Computed values

At the MACE-MPA-0 (machine-learned potential) level, MoRuSi [P-6m2] (on the lattice of MoRuGe) shows a shear modulus (VRH average) of 52.56 GPa, a VRH Young's modulus of 145.4 GPa, an elastic tensor component C11 of 299.5 GPa, an elastic tensor component C12 of 212.0 GPa, an elastic tensor component C13 of 117.4 GPa and an elastic tensor component C33 of 379.6 GPa.

According to PET-OMat-S (machine-learned potential), cubic MgZnC [P-43m] has a mean atomic volume of 12 Å^3/atom.

According to hybrid DFT (HSE06), ZrNbN [P4/nmm] has an elastic tensor component C33 of 426.3 GPa, an elastic tensor component C44 of 110.8 GPa, a Poisson's ratio (Hill) of 0.276, a polycrystalline longitudinal sound velocity of 6.995 km s⁻¹, a polycrystalline transverse sound velocity of 3.893 km s⁻¹ and a Debye temperature derived from elastic moduli of 531.8 K.

At the hybrid DFT (HSE06) level, Pb2ScBiO6 [Fm-3m] (on the lattice of Ba2ScBiO6) shows a calculated VBM–CBM gap of 3.4 eV.

According to PET-OMat-S (machine-learned potential), monoclinic La2CoSiGe [Cm] has a mean atomic volume of 23 Å^3/atom.

At the DFT (PBEsol) level, tetragonal WGeO4 [P4/mmm] shows an E_form of -1.6 eV per atom.

At the DFT (PBEsol) level, orthorhombic Pd4Ag2Au [Immm] shows a mean atomic volume of 15 Å^3/atom.

According to DFT (PBEsol), Ti5C4O [R-3m] has a lowest zone-centre optic mode frequency (negative when imaginary) of 114.2 1/cm.

At the DFT (PBEsol) level, rhombohedral Au2NbSe [R-3m] shows a ρ of 11.68 g/cm³, a ⟨d_NN⟩ of 2.697 Å, a lattice parameter a of 3.787 Å, a cell parameter along the c axis of 19.43 Å and a Nb-site bond length averaged over the 6 nearest neighbours of 2.673 Å.

At the hybrid DFT (HSE06) level, rhombohedral Si3H12AlN [R3m] shows a m_e* of 1.14 m0.

According to DFT (r2SCAN), tetragonal AuIn5S4Se4 [P-42m] (remark: without LO-TO splitting) has a top zone-centre optical mode of 341 1/cm.

At the PBEsol+D3(BJ) level, orthorhombic C4H6N2S2Ge [Pmmn] shows a calculated minimum vertical band gap of 3.588 eV.

At the SevenNet-0 (machine-learned potential) level, monoclinic Li2SnTe3 [Cc] shows an E_form of -0.6 eV per atom.

According to vdW-DF3-opt1, vacancy-ordered double perovskite Cs2PtCl6 [Fm-3m] (-0.8% uniaxial strain parallel to [110]) has a mean atomic volume of 28 Å^3/atom. As measured, unstrained Cs2PtCl6 (Fm-3m) has a volume of 29.35 Å³/atom (diffraction).

At the hybrid DFT (HSE06) level, orthorhombic Hg8SeTe7 [Fmm2] (fixed Cd8SeTe7 cell) shows a calculated VBM–CBM gap of 0.0 eV.

According to r²SCAN+D3(BJ), triclinic C3H6N8 [P-1] ((001) biaxial strain, ε = +1%) has a mean atomic volume of 8 Å^3/atom. Experimentally, unstrained C3H6N8 (P-1) has a volume of 8.57 Å³/atom (150 K, diffraction).

At the DFT (r2SCAN) level, cubic FeGa12 [Im-3] (fixed FeAl12 cell) shows a mean density of states in a window of roughly ±0.4 eV centred on E_F of 0.332 states/eV per atom.

At the r²SCAN+rVV10 level, monoclinic HfZrVTe6 [Cm] shows a lattice parameter a of 15.00 Å, a b-axis lattice constant of 3.875 Å, a cell parameter along the c axis of 9.534 Å, a ρ of 6.859 g/cm³, a ⟨d_NN⟩ of 2.823 Å and a β (conventional cell) of 108.3 deg.

According to DFT (PBEsol), tetragonal Pd4Ag2ZnGa [P4/mmm] has an elastic tensor component C33 of 190.7 GPa, an elastic tensor component C44 of 83.80 GPa, a Poisson's ratio (Hill) of 0.344, a polycrystalline longitudinal sound velocity of 4.626 km s⁻¹, a polycrystalline transverse sound velocity of 2.254 km s⁻¹ and a Debye temperature derived from elastic moduli of 307.7 K.

According to DFT (PBEsol), rhombohedral BePb3Te3S [R3m] has a m_e* of 1.43 m0.

According to DFT (PBEsol), monoclinic Hf3CN2 [C2/m] (C2/m configuration, 50% heteroatomic pairs) has a mean atomic volume of 12 Å^3/atom.

According to DFT (PBEsol), orthorhombic FeCu3 [Cmcm] has a calculated VBM–CBM gap of 0.0 eV.

According to DFT (PBEsol), orthorhombic Sr2CdAsSb [Cmc21] has a calculated VBM–CBM gap of 0.4 eV.

According to DFT (r2SCAN), rhombohedral TiIn2AlO6 [R3] (+2% (0001) biaxial strain, out-of-plane dimension fixed) has a mean density of states in a window of roughly ±0.2 eV centred on E_F of 0.436 states/eV per atom, a spin polarisation near the Fermi level of 93.62 %, a maximum spin magnetic moment on a single atom of 0.770 μ_B, a strain energy of 12.79 meV atom⁻¹ and a direction-averaged in-plane stress σ_ip (positive for tension) of 9.466 GPa.